Computed values

PET-OMat-S (machine-learned potential) gives La7YO12 [Pm] (+1.6% biaxial strain in the (001) plane) a strain energy per atom of 4.325 meV/atom and an average in-plane stress (σxx + σyy)/2 (tensile > 0) of 2.662 GPa.
RPA@r2SCAN predicts that CrIn [P4/nmm] (remark: not the ground state; doubtful) has an E_form of 0.27 eV/atom.
r2SCAN meta-GGA gives K₂Cu₂CrTe₄ [C2/m] a mean atomic volume of 27.3 Å3/atom.
PBEsol+DMFT gives Ag₄MnNiGe₂S₈ [Amm2] a largest screened d-shell local moment in the paramagnetic phase of 4.433 μ_B and a largest instantaneous d-shell moment m_inst of 4.485 μ_B.
HSE12s predicts that TiNb₂CrN₄ [R3m] has a computed E_gap of 0.00 eV.
r2SCAN meta-GGA gives Li2TaO3 [Immm] a length of lattice vector a of 2.865 Å, a lattice constant b of 4.004 Å, a length of lattice vector c of 9.536 Å, a ρ_calc of 7.372 g/cm3 and a ⟨dNN⟩ of 2.011 Å.
PBEsol+SOC predicts that Fe₇Ni₂ [P-3m1] (biaxially strained by +3.6% in the (0001) plane) has a magnetization M of 2.17 Bohr magnetons per atom.
SevenNet-0 (machine-learned potential) predicts that ZnIn₄P₄Te [R3m] has a polycrystalline shear modulus in the Voigt-Reuss-Hill approximation of 24.87 GPa, a VRH-averaged elastic modulus E of 64.53 GPa, an elastic stiffness c11 of 92.02 GPa, an elastic stiffness c12 of 37.09 GPa, an elastic stiffness c13 of 32.51 GPa and an elastic stiffness c33 of 90.04 GPa.
rVV10 gives C₆H₄ClNO [P2₁] (at 1 GPa) (remark: doubtful) a harmonic mean of the directional hole effective masses of 4.285 m_e.
DFT (PBEsol) gives Sc3SbIn2F14 [Imm2] (at 5 GPa) a harmonic mean of the directional hole effective masses of 1.763 m_e.
r2SCAN meta-GGA gives SiC [P-4m2] (biaxially strained by +0.5% in the (001) plane) a mean density of states in a window of roughly ±0.2 eV centred on EF of 0.247 states/eV per atom, a strain energy per atom of 0.442 meV/atom and an average in-plane stress (σxx + σyy)/2 (tensile > 0) of 1.137 GPa.
DFT (PBEsol) predicts that Ca₄V₃O₁₀ [I4/mmm] has a mean density of states in a window of roughly ±0.4 eV centred on EF of 0.312 states/eV per atom, a spin polarization P close to the Fermi level of 17.83 % and a largest single-site spin moment (m_max) of 0.348 μ_B.
SevenNet-l3i5 (machine-learned potential) predicts that Na₂InGaTe₄ [Amm2] has a ΔE relative to the I-42m configuration of 3.740 meV/atom.
DFT (PBEsol) gives VTe [Cmcm] (on the lattice of VSe) a ⟨dNN⟩ of 2.561 Å and a mean Te-site bond distance (CN = 6) of 2.564 Å.
DFT (PBEsol) predicts that SrSnTeO₆ [P312] has a bulk modulus B of 95 GPa.
RS-DDH gives Fr₂TiH₆ [P-3m1] (in the unit cell of Fr₂HfH₆) a computed minimum direct band gap of 3.847 eV.
rev-vdW-DF2 predicts that Sc₂S₂Se [R-3m] has a mean atomic volume of 22.2 Å3/atom.
GW (G0W0 from r2SCAN) gives CBr₂O₄ [Pna2₁] a computed E_gap of 4.21 eV.
MS-PBEl predicts that SrCuF₆ [R-3m] has a mean density of states in a window of roughly ±0.2 eV centred on EF of 0.299 states/eV per atom, a spin polarization P close to the Fermi level of 99.96 % and a largest single-site spin moment (m_max) of 0.626 μ_B.
r2SCAN meta-GGA gives RuAl₂ [I4/mmm] (under uniaxial strain of -1% in the [110] direction) a computed E_gap of 0.00 eV. Experimentally, unstrained RuAl2 (Fddd) has a band gap of 0.3 eV (polycrystal, 95% dense, Arrhenius fit of resistivity above 500 K).
vdW-DF predicts that Au₅AgSb [P4/mmm] (biaxially strained by -4.5% in the (100) plane) has a mean atomic volume of 20.9 Å3/atom.
HSE06 hybrid DFT gives Sc₆Pd₂Ga₃Sn [I4mm] a mean atomic volume of 19.3 Å3/atom.
r2SCAN meta-GGA predicts that BaCdTiSe₄ [P2₁/m] (in the unit cell of BaSrTiSe₄) has a ⟨dNN⟩ of 2.551 Å and a mean Cd-site bond distance (CN = 6) of 3.013 Å.
DFT (PBEsol) gives GaAl₃BP₅ [R3m] an electron band mass of 0.22 m_e.